How well do first-principles methods describe antiperovskite MgCo3C (Pm-3m)?

Lattice constant a. Calculations give 3.771 Å with PBE, 3.728 Å with PBEsol and 3.754 Å with r2SCAN. In the lab it is 3.802 Å (powder X-ray diffraction).